First-principles data

compound, space group, system, functional, remark, result, observed
KBiHf₂O₆, Pmm2, +1.5% uniaxial strain along [010], DFT (PBE), -, "energy difference ΔE with respect to the unstrained lattice 1.798 meV/atom; uniaxial stress (+ tensile, − compressive) 2.792 GPa", -
Ca₃ZnF₈, Cmmm, "-3.6% biaxial strain in the (100) plane, other dimensions held", DFT (PBEsol), -, mean NN distance 2.078 Å; minimum first-shell distance around Ca 2.154 Å; maximum first-shell bond length around calcium 2.215 Å, -
LaPb₂TaO₆, Pmm2, -, RPBE, -, computed E_g (direct) 2.250 eV, -
CrBiMoSb₃, Pm, -1.2% uniaxial strain along [100], DFT (PBEsol), -, mean atomic volume 23 Å³/atom, -
α-GeTe, R3m, -1% biaxial strain in the (0001) plane, DFT (PBE), -, "energy difference ΔE with respect to the unstrained lattice 1.561 meV/atom; average in-plane normal stress (+ tensile, − compressive) -0.882 GPa", -
GaAl5P6, P3m1, -, DFT (r2SCAN), -, average electron effective mass 0.33 m0, -
ordered Hf₀.₅Zr₀.₅, P6̄m2, -, DFT (PBE), -, DOS within ~0.2 eV of E_F 0.909 states/eV per atom; Fermi velocity averaged over the Fermi surface 3.104 10⁵ m/s, -
ZrTiGe4O12, C2, -, DFT (PBE), -, maximum first-shell bond length around germanium 1.805 Å, -
Ba₂SrTi₃O₉, Cmmm, -, PW91, -, mean atomic volume 13 Å³/atom, -
LuH₂Cl, P6/mmm, -, DFT (PBEsol), -, computed band gap 0.0 eV, -
CdHg₂STe₂, P3m1, -, DFT (PBEsol), without LO-TO splitting, highest-frequency Γ mode without LO–TO splitting 259 cm^-1, -
antifluorite magnesium stannide, -, -, DFT (PBEsol), without LO-TO splitting, highest-frequency Γ mode without LO–TO splitting 217 cm^-1, "highest zone-centre phonon 221 cm⁻¹ (antifluorite, ceramic, 300 K, Raman spectroscopy)"
TaSbO₅, Pmma, -, DFT (PBEsol), -, mean atomic volume 14 Å³/atom, -
zinc silicon nitride, P3m1, +1.5% biaxial strain in the (0001) plane, MACE-MPA-0 (machine-learned potential), -, mean atomic volume 11 Å³/atom, -
WC-type vanadium nitride, P6̄m2, -, DFT (r2SCAN), doubtful, DOS within ~0.2 eV of E_F 0.119 states/eV per atom, -
HfV₄C₃, P6₃/mmc, -2% uniaxial strain along [0001], GFN1-xTB (tight binding), doubtful: it relaxed to a cell whose proportions differ from the given one's by over 8%, "energy difference ΔE with respect to the unstrained lattice 2.374 meV/atom; uniaxial stress (+ tensile, − compressive) -3.930 GPa", -